Calculated properties

Al2HfO6Sr (R32) by TPSS (remark: doubtful: it includes the strain energy of another functional's geometry) -> ΔH_f -3.11 eV atom⁻¹
ordered CdSe0.5Te0.5 (P3m1) by Stillinger-Weber (force field) -> average volume per atom 30.7 Å³ per atom
STeTi, 2D form by PBEsol -> DOS within ~0.2 eV of E_F 0.441 states/eV per atom
PbSrZrSnO6 (P4/mmm), at 2.5 GPa by PBEsol -> average volume per atom 13.6 Å³ per atom
ε-Cu3Sn (Pmmn), +2.4% biaxial strain in the (001) plane, other dimensions held by PBE -> computed energy band gap 0.00 eV; vs experiment: unstrained Cu3Sn (Cmcm): band gap = 0 eV (metallic, no gap)
ordered AlP0.5As0.5 (Ima2) by r2SCAN -> hole effective mass m_h* harmonically averaged over directions 0.309 m0, G_VRH 48.22 GPa, E_VRH 121.2 GPa, Γ-point frequency of the computational cell's topmost phonon branch 417.9 1/cm, energy relative to the R3m ordering -0.734 meV atom⁻¹
polydymite (Ni3S4) by PET-OMAD-S (machine-learned potential) -> G_VRH 50.10 GPa, E_VRH 134.2 GPa, C11 223.8 GPa, C12 96.41 GPa, C44 42.63 GPa
Al2LuO6Y (P4/mmm) by HSE06@PBE -> computed energy band gap 4.76 eV
ordered Ta0.8Nb0.2C (R-3m), +1% biaxial strain in the (0001) plane by SevenNet-0 (machine-learned potential) -> E_strained − E_unstrained 2.754 meV atom⁻¹, direction-averaged in-plane stress σ_ip (positive for tension) 3.878 GPa
CsCl-type FNa by GW (G0W0@PBEsol) -> computed min. direct gap 10.25 eV; vs experiment: FNa (Fm-3m): band gap = 11.5 eV (approximate)
AlCo (P63/mmc), spins ferromagnetic by PBEsol -> average volume per atom 12.0 Å³ per atom
PtFeCoNi (Pmm2) by r2SCAN -> DOS within ~0.2 eV of E_F 0.818 states/eV per atom, avg. Fermi velocity v_F 3.191 10⁵ m/s, near-E_F spin polarization -64.54 %, largest single-site spin moment (m_max) 3.027 μB